Simulation summary

rhombohedral iron(III) fluoride by revPBE (remark: not the ground state) => net magnetic moment μ 1.25 μ_B/atom
C14 MgZn2 by PBE (remark: doubtful) => electronic DOS in a window of about ±0.4 eV centered on the Fermi energy 0.279 states/eV per atom
ordered MgSn0.5Ge0.5O3 (R3, no. 146) by LDA (remark: doubtful) => reciprocal of the direction-averaged inverse hole effective mass 1.826 m0
ordered InGa0.5Al0.5Se3 (P-6m2, no. 187) by PBE (remark: without LO-TO splitting) => ω_max(Γ) 328 cm^-1
GaAlSb2 (P-4m2), -3% biaxial strain in the (001) plane, other dimensions held by HSE06@PBE => theoretical energy band gap 0.99 eV
Al3NP2 (P3m1, no. 156), ε_biax = -3% in the (0001) plane by LDA => E_strain 20.27 meV atom⁻¹, average in-plane stress (tensile positive) -6.779 GPa
zinc germanium nitride (Ima2, no. 46) by LDA => V/N 13.1 Å^3/atom [experiment: ZnGeN2 (Pna21): volume = 11.40 Å³/atom (diffraction)]
cubic antiperovskite Na3OI, ε_biax = +2.4% in the (001) plane by RPBE => E_strain 3.706 meV atom⁻¹, average in-plane stress (tensile positive) 1.080 GPa
Li2SbNbO6 (R-3, no. 148), +2% axial strain along [11-20] at fixed cross-section by HSE06@PBE => theoretical direct gap E_g,dir 5.078 eV
Ga2NP (P-4m2) by PET-MAD-S 1.6 (machine-learned potential) => V/N 15.5 Å^3/atom
Sr3Re2FeO9 (P63mc, no. 186) by PBE+U => theoretical band gap on the k-point mesh, which may exceed the true gap (0 if below 0.1 eV) 0.00 eV
ScInAlN3 (Cm, no. 8), Cm ordering, 29% unlike pairs by HSEsol (remark: doubtful: it includes the strain energy of another functional's geometry) => energy per atom referenced to the Cc atomic arrangement -7.939 meV atom⁻¹